Computed values

Q: What does PET-OMat-S+D3(BJ) (machine-learned potential) give for Ca2NH (P-3m1)?
A: The mean atomic volume is 15.7 Å^3/atom.
Experiment gives Ca2NH (Fd-3m) a volume of 16.28 Å³/atom (293 K, diffraction).

Q: What does PBE give for CdNiO₂ (Fd3̄m) (remark: doubtful)?
A: The near-Fermi-level density of states (DOS, window half-width ≈ 0.4 eV) is 0.177 states/eV per atom and the spin polarisation near the Fermi level is -36.77 %.

Task: estimate the GW (G0W0@PBE) result for MoAsF (R3m) (uniaxial strain ε = +2.25% along [11̄00]).
Answer: calculated direct band gap 1.786 eV

Q: What does PBEsol give for Mn₃HgSTe₃ (P3m1)?
A: The mean atomic volume is 28.7 Å^3/atom.

Q: What does PBE0@PBE give for GeSi₂O₆ (C222)?
A: The calculated direct band gap is 7.016 eV.

Q: What does LDA give for PbHgS₂ (R3̄m) (at p = 6 GPa)?
A: The lowest ω_opt(Γ) (< 0 if imaginary) is 71.45 cm-1.

Task: estimate the PET-MAD-S 1.6+D3(BJ) (machine-learned potential) result for AsSbSeTe2 (Cm).
Answer: isotropic shear modulus μ (Hill approximation) 18.43 GPa and VRH-averaged elastic modulus E 46.50 GPa

Q: What does rev-vdW-DF2 give for WMo₃S₈ (Imm2) (remark: doubtful)?
A: The effective mass of electrons is 0.60 m₀.

Task: estimate the PET-OMat-S (machine-learned potential) result for AuCuSn₂ (P6̄m2) (remark: without LO-TO splitting).
Answer: ω_max(Γ) 220 cm-1

Q: What does PBE give for Fe₂CoNi₅ (P4/mmm)?
A: The calculated bandgap energy is 0.00 eV.

Task: estimate the HSEsol result for 3C-SiC.
Answer: calculated bandgap energy 2.19 eV
Measurements on SiC (F-43m) find a band gap of 2.3 eV (β, sphalerite, 298 K).

Q: What does r²SCAN give for KLi₂CrO₃ (Pnma)?
A: The maximum spin magnetic moment on a single atom is 2.880 μ_B.